First-principles data

compound & symmetry & system & theory & result & experimental value \\
\hline
Zr2TiSn2Se10 & P3m1 & -2.4% [1-100] uniaxial strain & r2SCAN+D3(BJ) & cell volume per atom 24.8 Å³ per atom & - \\
FePdS2 & P-6m2 & -3% [0001] uniaxial strain & DFT (PBEsol) & a-axis length 3.080 Å; calculated density 6.488 g/cm3; average nearest-neighbor distance 2.210 Å & - \\
CaCu2Ga & R-3m & - & DFT (PBEsol) & cell volume per atom 18.5 Å³ per atom & - \\
BaNiO2 & P3121 & all spins aligned parallel & DFT (PBEsol) & cell volume per atom 15.8 Å³ per atom & BaNiO2 (Cmcm): volume 15.66 Å³/atom (diffraction) \\
Pb2SnTiO6 & P4mm & - & DFT (PBEsol) & longitudinal sound speed in the polycrystalline material 4.767 km/s; transverse acoustic velocity v_T in polycrystalline form 2.509 km/s; elastic Debye temperature θ_D 353.7 K & - \\
FeNi3S4 & P-43m & +1% biaxial strain in the (001) plane & DFT (PBEsol) & calculated density 4.608 g/cm3; average nearest-neighbor distance 2.162 Å; shortest bond length from Fe to its first coordination sphere 2.152 Å; maximum first-shell bond length around iron 2.152 Å; strain perpendicular to the (001) plane -0.511 % & - \\
Zn4AlGaO7 & P63/mmc & -1.5% biaxial strain in the (0001) plane & DFT (r2SCAN) & energy relative to the unstrained structure 5.443 meV/atom; mean biaxial stress (tension positive) -5.312 GPa & - \\
cubic SnTe & - & - & OFR2 & cell volume per atom 31.3 Å³ per atom & volume 31.11 Å³/atom (diffraction) \\
GaAlBSb3 & Cm & - & DFT (PBEsol) & cell volume per atom 24.8 Å³ per atom & - \\
Cu2HgZrS2Te2 & C2 & - & DFT (r2SCAN) & cell volume per atom 25.5 Å³ per atom & - \\
Hf2VC2N & Imm2 & - & DFT (PBEsol) & cell volume per atom 11.0 Å³ per atom & - \\
ordered Ga0.25Sc0.75N & Imm2 & - & DFT (PBEsol) & cell volume per atom 12.7 Å³ per atom & - \\
ordered CdSe0.75Te0.25 & Cm & +2.4% isotropic strain within the (100) plane & DFT (PBEsol) & average electron effective mass 0.04 m0 & - \\
Cs2Mg2KTlTe4 & Cm & [100], [010] shear strain component = +1.5% & hybrid DFT (HSE06) & average electron effective mass 0.42 m0 & - \\
GeAs4STe6 & P-3m1 & +1.5% biaxial strain in the (0001) plane & r2SCAN+rVV10 & cell volume per atom 27.1 Å³ per atom & - \\
TiNiSi3 & Cmmm & - & DFT (r2SCAN) & formation energy from the elements -0.42 eV per atom & - \\